At the PET-MAD-S 1.6 (machine-learned potential) level, BaRuPF in P4/nmm shows a shear modulus (Hill average) of 42.25 GPa, a Young's modulus (Hill average) of 106.1 GPa, an elastic constant C11 of 146.2 GPa, an elastic constant C12 of 48.28 GPa, an elastic constant C13 of 41.87 GPa and an elastic constant C33 of 103.8 GPa. At the MACE-MPA-0 (machine-learned potential) level, Ag₃Zn₆Ga₂BO₁₂ in I222 shows a shear modulus (Hill average) of 35.36 GPa, a Young's modulus (Hill average) of 96.60 GPa, a highest zone-centre vibration of the computed cell of 791.1 cm⁻¹, an energy of mixing from AgZn2BO4 and AgZn2GaO4 in the I-42m structure of 8.050 meV/atom, a Poisson's ratio (Hill average) of 0.366 and a longitudinal speed of sound in a polycrystal of 5.314 km/s. At the GGA-PBEsol level, Ca2HfPbO6 in P21/c shows a shear modulus (Hill average) of 73.52 GPa, a Young's modulus (Hill average) of 188.8 GPa, a Poisson's ratio (Hill average) of 0.284, a longitudinal speed of sound in a polycrystal of 5.835 km/s and a transverse speed of sound in a polycrystal of 3.206 km/s. At the PET-OMAD-S (machine-learned potential) level, Ca2AgN in Cmcm shows a shear modulus (Hill average) of 31.10 GPa, a Young's modulus (Hill average) of 77.52 GPa, a Poisson's ratio (Hill average) of 0.246, a longitudinal speed of sound in a polycrystal of 4.652 km/s, a transverse speed of sound in a polycrystal of 2.699 km/s and an elastic Debye temperature of 330.4 K. According to EAM (force field), Pd₂Ag₅ in C2/m has a shear modulus (Hill average) of 36.50 GPa, a Young's modulus (Hill average) of 99.05 GPa, a Poisson's ratio (Hill average) of 0.357, a longitudinal speed of sound in a polycrystal of 3.861 km/s, a transverse speed of sound in a polycrystal of 1.823 km/s and an elastic Debye temperature of 241.1 K. According to PET-MAD-S 1.6 (machine-learned potential), Nb4Mo8IrRh3 in Cm has a shear modulus (Hill average) of 90.46 GPa, a Young's modulus (Hill average) of 237.6 GPa, a highest zone-centre vibration of the computed cell of 263.8 cm⁻¹, an energy of mixing from NbMo2Ir and NbMo2Rh in the Ama2 structure of -1.464 meV/atom, a Poisson's ratio (Hill average) of 0.313 and a longitudinal speed of sound in a polycrystal of 5.549 km/s. At the PET-OMat-S (machine-learned potential) level, LaIn3Bi2 in C2/c shows a shear modulus (Hill average) of 10.82 GPa, a Young's modulus (Hill average) of 29.84 GPa, a Poisson's ratio (Hill average) of 0.379, a longitudinal speed of sound in a polycrystal of 2.582 km/s, a transverse speed of sound in a polycrystal of 1.138 km/s and an elastic Debye temperature of 123.3 K. At the PET-OMat-S (machine-learned potential) level, Fe₂Ni₃Pt₄ in Fmm2 shows a shear modulus (Hill average) of 82.16 GPa, a Young's modulus (Hill average) of 210.0 GPa, a highest zone-centre vibration of the computed cell of 256.6 cm⁻¹, an energy of mixing from Fe5Pt4 and Ni5Pt4 in the I4/mmm structure of -61.88 meV/atom, a Poisson's ratio (Hill average) of 0.278 and a longitudinal speed of sound in a polycrystal of 4.254 km/s. According to EAM (force field), Fe7Co in P-6m2 has a shear modulus (Hill average) of 27.78 GPa, a Young's modulus (Hill average) of 77.11 GPa, an elastic constant C11 of 155.6 GPa, an elastic constant C12 of 131.8 GPa, an elastic constant C13 of 56.42 GPa and an elastic constant C33 of 229.8 GPa. According to PET-OMat-S (machine-learned potential), V₅Mo₂ in C2/m has a shear modulus (Hill average) of 37.32 GPa, a Young's modulus (Hill average) of 105.2 GPa, a Poisson's ratio (Hill average) of 0.409, a longitudinal speed of sound in a polycrystal of 5.687 km/s, a transverse speed of sound in a polycrystal of 2.227 km/s and an elastic Debye temperature of 311.3 K. Measurements on ZrCoBi (F-43m) find a Poisson's ratio of 0.278 (polycrystal, 295 K, ultrasonic speeds of sound). According to r²SCAN, ZrCoBi in F-43m has a shear modulus (Hill average) of 69.95 GPa, a Young's modulus (Hill average) of 178.0 GPa, an elastic constant C11 of 259.4 GPa, an elastic constant C12 of 66.01 GPa, an elastic constant C44 of 56.19 GPa and a Poisson's ratio (Hill average) of 0.273. At the SevenNet-0 (machine-learned potential) level, Mg₃Ir₂RhIn₃ in P6̄2m shows a shear modulus (Hill average) of 26.58 GPa, a Young's modulus (Hill average) of 72.98 GPa, an elastic constant C11 of 152.9 GPa, an elastic constant C12 of 92.43 GPa, an elastic constant C13 of 72.08 GPa and an elastic constant C33 of 107.8 GPa.